Computed values

hexagonal AlCOSc (#186) (-1.6% [1-100] uniaxial strain) was studied in DFT-LDA, where its calculated band gap equals 0.96 eV. orthorhombic Cu$_2$MgS$_2$SiTe$_2$ (#42) was studied in DFT (r2SCAN), where its hole eff. mass (directional harmonic avg.) equals 0.481 m₀ and its highest zone-center phonon frequency of the computed cell equals 433.7 cm-1. orthorhombic AgAl (#59) was studied in DFT (r2SCAN), where its average volume per atom equals 16.4 Å³/atom. As measured, AgAl (R-3m) has a volume of 17.18 Å³/atom (diffraction). Within rVV10, trigonal AlGa$_7$Se$_8$ (#156) is found to have a lowest zone-center optical phonon frequency (negative if imaginary) of 12.38 cm-1. Within DD-r2SCANH, monoclinic BiO$_5$Ta (#15) (in the unit cell of VBiO$_5$) is found to have a calculated smallest valence-to-conduction band gap at the same k-point of 3.662 eV. monoclinic HgMg$_5$O$_6$ (#12) was studied in DFT-LDA, where its average volume per atom equals 10.2 Å³/atom. Within MACE-MPA-0 (machine-learned potential), Cd3Zn3Se2Te4 (Cm) is found to have an average volume per atom of 31.0 Å³/atom. hexagonal BaHPSr (#186) was studied in rev-vdW-DF2, where its lowest zone-center optical phonon frequency (negative if imaginary) equals 55.72 cm-1. tetragonal AlCuRu$_2$ (#123) was studied in M06-SX, where its calculated band gap equals 0.00 eV. Hf4SiGe3 (Pm) was studied in SCAN (remark: doubtful: it includes the strain energy of another functional's geometry), where its formation energy equals -0.74 eV per atom. Within HSE06+D3, tetragonal Br$_4$Si (#121) is found to have an a of 5.937 angstrom, a c-axis lattice parameter of 10.68 angstrom, a calculated density of 3.069 g/cm3 and a mean nearest-neighbor separation of 2.190 angstrom. Experiment gives Br4Si (phase not stated) a density of 3.292 g/cm³ (202 K). monoclinic AlInSe$_2$ (#15) was studied in PET-OMat-S (machine-learned potential), where its lowest zone-center optical phonon frequency (negative if imaginary) equals 31.23 cm-1.